## Cs<sub>8</sub>N<sub>22</sub>O<sub>2</sub> [Pc, no. 7]
DFT-r2SCAN results
shear elastic modulus: 6 GPa
modulus of elasticity: 16 GPa

## HfTe2 [P63mc]
optB86b-vdW results
E<sub>form</sub>: -0.8 eV per atom

## Gd<sub>2</sub>O<sub>3</sub> [R-3m, no. 166]
DFT-HSE06 results
computed energy band gap: 5.1 eV
experiment: Gd2O3 (Ia-3): band gap = 5.4 eV (at an unstated temperature)

## Pd<sub>10</sub>Na<sub>3</sub>KP<sub>20</sub> [P-1, no. 2]
a learned potential, on slabs that it relaxed and DFT didn't results
Wulff-averaged surface energy from slabs optimized by a machine learning interatomic potential without DFT relaxation: 1.34 J/m^2
Wulff area fraction of the main facet family from slabs relaxed with a machine-learning potential but not with DFT: 27 %
Wulff shape flatness (MLIP-relaxed slabs, no DFT relaxation): 1.26
equilibrium morphology elongation (slabs optimised with an ML potential, not with DFT): 1.09
Wulff shape sphericity (MLIP-relaxed slabs, no DFT relaxation): 0.92

## Zn<sub>3</sub>Ca<sub>3</sub>Te<sub>2</sub>O<sub>12</sub> [Ia-3d, no. 230]
r2SCAN+rVV10 results
magnetic moment per atom: 0.0 μB/atom

## NaHf<sub>3</sub>Zr<sub>6</sub>Al<sub>6</sub>C<sub>12</sub>Bi<sub>2</sub> [P-3m1, no. 164]
DFT-r2SCAN results
ρ: 7.27 g/cm^3
energy above the convex hull of competing phases: 34 meV/atom
cohesive energy of the solid: 6.42 eV per atom
DOS at the Fermi level: 0.18 per eV per atom

## Ag<sub>2</sub>Ba<sub>3</sub> [R-3, no. 148]
DFT-r2SCAN results
average volume per atom: 41 Å3/atom

## ZrBiTe<sub>2</sub> [P2<sub>1</sub>/m, no. 11]
r2SCAN+rVV10 results
magnetic moment per atom: 0.0 μB/atom

## PbBAsO<sub>5</sub> [P3<sub>1</sub>, no. 144]
DFT-r2SCAN results
magnetic moment per atom: 0.0 μB/atom

## Al<sub>3</sub>Ag<sub>2</sub>Li<sub>3</sub>Se<sub>6</sub>Br<sub>2</sub> [I-43m, no. 217]
r2SCAN+rVV10 results
E<sub>form</sub>: -1.1 eV per atom

## ScClF2(100) [P4/mmm]
r2SCAN+rVV10 results
remark: about 0.5 eV more on a face of like energy
electron affinity χ from a semilocal functional: 4.95 eV
semilocal IP: 9.62 eV

## Mn<sub>2</sub>CrB<sub>3</sub>O<sub>9</sub> [C2/c, no. 15]
DFT-HSE06 results
computed lowest direct bandgap: 2.79 eV
energy above the convex hull of competing phases: 10 meV/atom

## Zr4CoP [P4/mcc]
DFT-r2SCAN results
ρ: 6.78 g/cm^3
energy above the convex hull of competing phases: 119 meV/atom
cohesive energy of the solid: 5.75 eV per atom
DOS at the Fermi level: 0.98 per eV per atom

## Sc<sub>7</sub>O<sub>8</sub> [Fm-3m, no. 225]
DFT-r2SCAN results
average volume per atom: 11 Å3/atom

## WCo<sub>3</sub>N<sub>4</sub> [Pmn2<sub>1</sub>, no. 31]
DFT-r2SCAN results
average volume per atom: 12 Å3/atom

## SnZrO<sub>4</sub> [Cmmm, no. 65]
DFT-r2SCAN results
E<sub>form</sub>: -2.8 eV per atom

## ordered Mg<sub>0.75</sub>Cd<sub>0.25</sub>Se [P-43m, no. 215]
r2SCAN+rVV10 results
average volume per atom: 27 Å3/atom

## Zr<sub>2</sub>ScZnN<sub>2</sub> [P6<sub>3</sub>/mmc, no. 194]
DFT-r2SCAN results
shear elastic modulus: 97 GPa
modulus of elasticity: 240 GPa

## ThC<sub>2</sub>N<sub>4</sub> [R-3, no. 148]
DFT-r2SCAN results
magnetic moment per atom: 0.0 μB/atom

## ordered Sn<sub>0.1</sub>Si<sub>0.9</sub> [P2<sub>1</sub>, no. 4], (2 0 -1) facet
DFT-r2SCAN results
surface energy per unit area: 1.2 J/m^2

## Co<sub>2</sub>FeTi [P4/mmm, no. 123], (1 1 1) facet
DFT-r2SCAN results
work function φ: 4.5 eV

## ordered Ba<sub>0.5</sub>Sr<sub>1.5</sub>Ge [P2<sub>1</sub>/m, no. 11], (1 0 0) facet
DFT-r2SCAN results
surface energy per unit area: 0.6 J/m^2

## BiLiF<sub>6</sub> [P-1, no. 2]
HSE06+D3 results
average volume per atom: 13 Å3/atom
experiment: BiLiF6 (R-3): volume = 13.55 Å³/atom (diffraction)

## La<sub>5</sub>Ca<sub>5</sub>Ge<sub>6</sub> [Amm2, no. 38]
DFT-r2SCAN results
magnetic moment per atom: 0.1 μB/atom

## SrLaWReN6 [R3]
DFT-r2SCAN results
average volume per atom: 13 Å3/atom

## W<sub>2</sub>Zr<sub>7</sub>Ge<sub>2</sub>C<sub>8</sub> [P6<sub>3</sub>/mmc, no. 194]
DFT (LDA) results
E<sub>form</sub>: -0.7 eV per atom

## Rh<sub>2</sub>NiLu<sub>3</sub> [P4/mmm, no. 123], (1 0 3) facet
RPBE results
DFT (RPBE) adsorption energy for O*: -1.82 eV
DFT (RPBE) adsorption energy for N*: -1.30 eV
DFT-RPBE ΔΔE_ads(N − O): 0.53 eV

## double perovskite MgPb<sub>2</sub>TeO<sub>6</sub> [R-3, no. 148]
r2SCAN+rVV10 results
average volume per atom: 13 Å3/atom
experiment: MgPb2TeO6 (Fm-3m): volume = 12.72 Å³/atom (diffraction)

## TiB<sub>2</sub> [I4<sub>1</sub>/amd, no. 141], (1 0 1) facet
DFT-PBEsol results
surface energy per unit area: 4.1 J/m^2

## Mn<sub>7</sub>MoAs<sub>4</sub> [P4mm, no. 99]
DFT-r2SCAN results
average volume per atom: 15 Å3/atom

## Cu<sub>3</sub>TmBa<sub>2</sub>O<sub>6</sub> [P4/mmm, no. 123]
DFT-r2SCAN results
remark: 4f moments left out
magnetic moment per atom: 0.0 μB/atom

## SrAl2C2 [Pnma]
DFT-r2SCAN results
average volume per atom: 14 Å3/atom